DFT results

trigonal BaSr2O3 (#164), P3m1 order with 17% unlike pairs; GGA-PBE (remark: doubtful: it includes the strain energy of another functional's geometry); energy of formation: -2.60 eV/atom
tetragonal ScTaO4 (#115); GGA-PBE; hole mass (harmonic mean over directions): 1.201 m_e
orthorhombic HfWO5 (#31); PBE0@PBE; computed band gap: 3.26 eV
hexagonal Gd9Nb4As (#194); PBE+U; largest spin moment on one atom: 7.150 μB
TaTi3Si4 (Pmmm); PBE+SOC; density of states within about 0.2 eV of the Fermi level: 0.591 states/eV per atom
trigonal RhCo6Ni5 (#156); GGA-PBE; lattice constant a: 2.531 Å; lattice constant c: 24.38 Å; density: 9.205 g/cm³; mean distance to the nearest neighbour: 2.472 Å; shortest distance from Rh to its first shell of neighbours: 2.531 Å; longest distance from Rh to its first shell of neighbours: 2.628 Å
monoclinic TiSiO4 (#5); revPBE (remark: doubtful); hole mass (harmonic mean over directions): 1.758 m_e
rhombohedral Hg4As (#166); r²SCAN; density of states within about 0.2 eV of the Fermi level: 0.451 states/eV per atom
monoclinic CoPdSi2 (#4), -1% biaxial strain in the (001) plane; SevenNet-0 (machine-learned potential); volume: 12.5 Å³/atom
trigonal SnGeSi (#156), -3% uniaxial strain along [11-20]; PBE+D3(BJ); volume: 25.6 Å³/atom
cubic Mg3Cd (#221), +1.6% uniaxial strain along [001]; PBEsol+SOC; density of states within about 0.2 eV of the Fermi level: 0.415 states/eV per atom; mean Fermi velocity: 10.28 10⁵ m/s
tetragonal SrCaSn2O6 (#121); MACE-MPA-0 (machine-learned potential); lowest optical phonon at the zone centre (negative if imaginary): -136.9 cm⁻¹
CoCdO3 (R-3); GGA-PBE; energy of formation: -0.95 eV/atom
tetragonal Pt2Cu3Al5 (#123), -1.5% biaxial strain in the (001) plane; PET-OMat-S (machine-learned potential); energy relative to the unstrained cell: 2.071 meV/atom; mean in-plane stress, positive in tension: -1.478 GPa
zincblende CuBr; PET-OMAD-S (machine-learned potential) (remark: without LO-TO splitting); top optical phonon: 142 cm-1; vs lab value: highest zone-centre phonon = 138 cm⁻¹ (single crystal, 80 K, Raman)
vacancy-ordered double perovskite Cs2TeCl6 (Fm-3m), -1.5% uniaxial strain along [110]; PBE+D3(BJ); mean electronic relative permittivity: 3.356; long-wavelength refractive index (mean over directions): 1.832
orthorhombic MoPtNiAl3 (#38); r²SCAN; energy of formation: -0.60 eV/atom
monoclinic Hf2ZrTiS8 (#10), +4.5% uniaxial strain along [010]; r2SCAN+rVV10; energy relative to the unstrained cell: 17.85 meV/atom; uniaxial stress, positive in tension: 5.668 GPa
tetragonal SnCuO2 (#99); DFT-LDA (remark: doubtful: it relaxed to a cell whose proportions differ from the given one's by over 8%); volume: 13.6 Å³/atom
rhombohedral ZrCl (#166); PBE+D3(BJ); lattice constant a: 3.402 Å; lattice constant c: 26.54 Å; density: 4.743 g/cm³; mean distance to the nearest neighbour: 2.624 Å; vs lab value: a = 3.42 Å (rhombohedral)
trigonal W3Re7 (#156); r²SCAN; energy of formation: 0.18 eV/atom
1T-SnSe2 (#164), +1.8% shear strain between [1-100] and [0001]; TASK; hole mass (harmonic mean over directions): 0.953 m_e
face-centered cubic Pd, at 20 GPa; GFN1-xTB (tight binding); volume: 14.3 Å³/atom; vs lab value: Pd (Fm-3m) at ambient pressure: volume = 14.71 Å³/atom (diffraction)
monoclinic KInP2S7 (#5); GGA-PBEsol; volume: 24.7 Å³/atom; vs lab value: volume = 24.74 Å³/atom (diffraction)
BiSbTe2 (P3m1); PBE+D3(BJ); volume: 32.4 Å³/atom
cubic Si3C5 (#215); GFN1-xTB (tight binding); bulk modulus: 252 GPa
Mg2SnGeO4 (Cm), -3% uniaxial strain along [100]; rev-vdW-DF2; lattice constant a: 4.251 Å; lattice constant b: 4.360 Å; lattice constant c: 11.09 Å; density: 4.912 g/cm³; mean distance to the nearest neighbour: 2.063 Å; shortest distance from Ge to its first shell of neighbours: 1.924 Å
rhombohedral RuCo4Si10 (#166), +3% uniaxial strain along [0001], other dimensions held; GGA-PBE; mean distance to the nearest neighbour: 2.338 Å; shortest distance from Ru to its first shell of neighbours: 2.482 Å; longest distance from Ru to its first shell of neighbours: 2.614 Å
rhombohedral NbTi3C4 (#166), +2% biaxial strain in the (0001) plane, other dimensions held; MACE-MPA-0 (machine-learned potential); energy relative to the unstrained cell: 16.58 meV/atom; mean in-plane stress, positive in tension: 11.99 GPa
monoclinic W3ZrSi5 (#8); r²SCAN; density of states within about 0.2 eV of the Fermi level: 0.346 states/eV per atom
Janus SnSSe; PBEsol+D3(BJ); volume: 22.5 Å³/atom
tetragonal CoAg3Cu2 (#99); EAM (force field); elastic constant C44: 60.68 GPa